Calculated properties

At the LAK level, intermetallic YScAg [I4mm] shows a volume per atom of 26.0 A^3/atom.
According to MS0, intermetallic Re2Al [I4/mmm] has a DOS within ~0.2 eV of EF of 0.442 states/eV per atom, a direction-averaged Drude plasma frequency of 4.902 eV, a bare in-plane plasma frequency ωp,ab of 5.127 eV, a c-axis Drude plasma frequency of 4.419 eV, a product of resistivity and electron mean free path, averaged over directions of 11.86 10⁻¹⁶ Ω m² and a product of resistivity and electron mean free path in the ab plane of 11.22 10⁻¹⁶ Ω m².
According to GGA-PBEsol, L12 Ni3Sn [Pm-3m] (+3% biaxial strain parallel to (001), zero out-of-plane strain) has a lowest ω_opt(Γ) (< 0 if imaginary) of 122.6 cm^-1.
According to rVV10, Ga4Se3S [P63mc] has a C13 of 12.38 GPa, a C33 of 39.12 GPa, a C44 of 8.60 GPa and a Poisson's ratio (Hill) of 0.266.
At the r²SCAN level, intermetallic NbRu2Pt [P4/mmm] shows a volume per atom of 14.8 A^3/atom.
At the DFT-LDA level, Ba4CoCuO6 [C2/m] shows a DOS within ~0.4 eV of EF of 0.427 states/eV per atom, a spin polarisation of the electronic states near the Fermi level of -79.99 % and a largest on-site spin moment of 1.520 Bohr magnetons.
According to GGA-PBEsol, AuSbF6 [R-3] has a CBM effective mass of 0.59 m_0.
According to HSE, fcc Au (under uniaxial strain of +1.5% in the [001] direction) has a volume per atom of 17.6 A^3/atom. In experiments on unstrained Au (Fm-3m), the volume is 16.88 Å³/atom (293 K, diffraction).
According to MACE-MPA-0 (machine-learned potential), Pd2Cu2Sn [I4mm] has a formation energy per atom of -0.19 eV per atom.
At the r²SCAN level, intermetallic TiOsCoGa [F-43m] (same cell size and shape as TiFeCoGa) shows a mean NN distance of 2.493 Å and an average distance from the Os site to its 8 nearest neighbors of 2.493 Å.
According to GGA-PBEsol, zirconium hafnium carbide (Zr2HfC3) [Immm] has a dimensionless electron–phonon coupling λel-ph of 0.172 and a mean free path le of conduction electrons at room temperature of 21.94 nm.
At the r²SCAN level, intermetallic LaCuSn [P63mc] (same cell size and shape as LaAuSn) shows a lowest ω_opt(Γ) (< 0 if imaginary) of 55.33 cm^-1.
At the MACE-MPA-0 (machine-learned potential) level, intermetallic Mg2YAu2 [I4/mmm] shows a C11 of 65.65 GPa, a C12 of 71.21 GPa, a C13 of 54.81 GPa, a C33 of 115.5 GPa and a C44 of 20.43 GPa.
According to GGA-PBEsol, intermetallic CaCdSn [P63mc] has a lowest ω_opt(Γ) (< 0 if imaginary) of 71.33 cm^-1.
At the GGA-PBEsol level, HfTaZn2 [P4/mmm] shows a Debye temperature ΘD from the average sound velocity of 295.4 K.
According to DFT-LDA, intermetallic MgCaAuAg [F-43m] has a DOS within ~0.2 eV of EF of 0.462 states/eV per atom and a mean carrier speed at the Fermi energy of 8.084 10⁵ m/s.